Simulation summary

Q: What does r2SCAN give for monoclinic RbAuI3 (C2/m, monoclinic)?
A: The V/N is 42.2 Å³ per atom.
Measurements on RbAuI3 (C2/m) find a volume of 40.85 Å³/atom (295 K, diffraction).

Task: estimate the PBE result for orthorhombic magnesium metasilicate (Pnma, orthorhombic).
Answer: V/N 8.4 Å³ per atom
In the lab, MgSiO3 (Pnma) shows a volume of 8.13 Å³/atom (diffraction).

Task: estimate the MACE-MPA-0 (machine-learned potential) result for tetragonal Pb2TeSe (P4/mmm, tetragonal).
Answer: V/N 33.0 Å³ per atom

Task: estimate the PET-OMat-S (machine-learned potential) result for orthorhombic In3Sn (Cmmm, orthorhombic) (remark: doubtful: it relaxed to a cell whose proportions differ from the given one's by over 8%).
Answer: V/N 27.8 Å³ per atom

Task: estimate the rev-vdW-DF2 result for monoclinic GeBiSbTe4 (Pm, monoclinic).
Answer: V/N 31.9 Å³ per atom

Q: What does MACE-MPA-0 (machine-learned potential) give for trigonal Sn2GeSeTe2 (P3m1, trigonal)?
A: The V/N is 30.1 Å³ per atom.

Task: estimate the PET-MAD-S 1.6 (machine-learned potential) result for tetragonal Na3Cu2F5 (I4/mmm, tetragonal).
Answer: V/N 11.9 Å³ per atom

Task: estimate the PBE result for hexagonal VGeH (P-6m2, hexagonal).
Answer: V/N 10.7 Å³ per atom

Task: estimate the PET-OMAD-S (machine-learned potential) result for rhombohedral Ga4AlP5 (R3m, rhombohedral).
Answer: V/N 20.2 Å³ per atom

Task: estimate the rigid-ion Morse (force field) result for TiGeO4 (P63mc).
Answer: V/N 22.0 Å³ per atom

Q: What does EAM (force field) give for orthorhombic Ta2WMo2 (Fmmm, orthorhombic)?
A: The V/N is 16.5 Å³ per atom.

Task: estimate the r2SCAN result for monoclinic Co3NiGe2 (Pm, monoclinic).
Answer: V/N 11.4 Å³ per atom

Q: What does MACE-MPA-0 (machine-learned potential) give for cubic strontium titanium oxide (Pm-3m, cubic)?
A: The V/N is 12.3 Å³ per atom.
Experimentally, it has a volume of 11.91 Å³/atom (diffraction).

Q: What does PBEsol give for YAlN2 (P3m1)?
A: The V/N is 14.0 Å³ per atom.

Q: What does PET-OMAD-S (machine-learned potential) give for wurtzite-derived magnesium germanium nitride?
A: The V/N is 11.8 Å³ per atom.

Task: estimate the MACE-MPA-0 (machine-learned potential) result for orthorhombic zinc metastannate (Ibam, orthorhombic).
Answer: V/N 18.3 Å³ per atom

Task: estimate the PBE+D3(BJ) result for SnGeSe4 (C2/m).
Answer: V/N 23.8 Å³ per atom

Q: What does PET-OMat-S (machine-learned potential) give for Cd4S3Te (Amm2)?
A: The V/N is 28.6 Å³ per atom.

Q: What does PET-OMat-S+D3(BJ) (machine-learned potential) give for InGaSe3 (R3m)?
A: The V/N is 25.4 Å³ per atom.

Q: What does SevenNet-0 (machine-learned potential) give for tetragonal Hf2CN (P4/mmm, tetragonal)?
A: The V/N is 12.1 Å³ per atom.

Q: What does PBE give for orthorhombic CdMg2ZnSe2Te2 (Cmm2, orthorhombic)?
A: The V/N is 30.0 Å³ per atom.

Task: estimate the PET-OMat-S+D3(BJ) (machine-learned potential) result for orthorhombic ScInN2 (Pmmn, orthorhombic).
Answer: V/N 12.0 Å³ per atom

Q: What does SevenNet-0 (machine-learned potential) give for orthorhombic SiGeO4 (C2221, orthorhombic)?
A: The V/N is 15.4 Å³ per atom.

Task: estimate the PBEsol result for monoclinic Sn2SiGeS8 (C2, monoclinic).
Answer: V/N 24.5 Å³ per atom